r2SCAN gives Y4HfZrZn6 (C2/m) a volume of 21 Å³/atom.

PET-OMAD-S (machine-learned potential) predicts that CsH₂I (Pmmn, no. 59) (+2.4% (001) biaxial strain) has a volume of 30 Å³/atom.

r2SCAN predicts that Li₂CaSiSe₄ (I4̄, no. 82) has a volume of 26 Å³/atom.

PBEsol predicts that BaSrH₃Br (C2/m, no. 12) has a volume of 19 Å³/atom.

r2SCAN gives MgCd4SeTe4 (R3m) a volume of 34 Å³/atom.

PBEsol predicts that hexagonal MnCoGe has a volume of 12 Å³/atom.

r²SCAN+SOC predicts that W₂PtPd₃ (Pmm2, no. 25) has a volume of 15 Å³/atom.

Experiment gives SnCu (P63/mmc) a volume of 19.33 Å³/atom (diffraction). GAM gives NiAs-type SnCu a volume of 20 Å³/atom.

LDA gives SrS₂ (Immm, no. 71) a volume of 25 Å³/atom.

rVV10 predicts that IO₂F (Cc, no. 9) (+1% (010) biaxial strain) has a volume of 16 Å³/atom.

Experimentally, unstrained TiS3 (P21/m) has a volume of 18.12 Å³/atom (293 K, diffraction). GFN1-xTB (tight binding) gives TiS₃ (Cmcm, no. 63) (-0.75% (010) biaxial strain) (remark: doubtful: it relaxed to a cell whose proportions differ from the given one's by over 8%) a volume of 16 Å³/atom.

r2SCAN predicts that YIn₂ScN₄ (Pm, no. 6) has a volume of 16 Å³/atom.

HSE06 gives VAgSi2 (P4/mmm) a volume of 15 Å³/atom.

PBEsol gives V3Mo2 (R-3m) a volume of 14 Å³/atom.

HISS gives PbSi₂CGe₂ (P3m1, no. 156) (+1% (112̄0) biaxial strain) a volume of 20 Å³/atom.

r2SCAN gives AgCuSb (F4̄3m, no. 216) (-3% (001) biaxial strain) a volume of 19 Å³/atom.

HSE06 gives Cd₂ZnSe₂Te (I4̄m2, no. 119) a volume of 29 Å³/atom.

Experiment gives SrAg5 (P6/mmm) a volume of 21.47 Å³/atom (diffraction). HSE06 predicts that SrAg₅ (P6/mmm, no. 191) has a volume of 22 Å³/atom.

HSE06 predicts that MgCu2In2S5 (Cm) (+4.5% biaxial strain in the (010) plane) has a volume of 23 Å³/atom.

r²SCAN0 predicts that ordered SnSe₀.₅Te₀.₅ (R3̄m, no. 166) has a volume of 30 Å³/atom.

Experimentally, NaNO2 (Imm2) has a volume of 13.00 Å³/atom (30 K, diffraction). PBEsol gives ferroelectric NaNO₂ a volume of 13 Å³/atom.

Experiment gives Tl2Te (C2/c) a volume of 32.68 Å³/atom (293 K, diffraction). r2SCAN predicts that Tl2Te (P-3m1) has a volume of 36 Å³/atom.

Stillinger-Weber (force field) gives ordered ZnS₀.₂₅Se₀.₇₅ (P4̄3m, no. 215) (pressurized to 4 GPa) a volume of 21 Å³/atom.

HSE06 gives CrW₂ (C2/m, no. 12) a volume of 14 Å³/atom.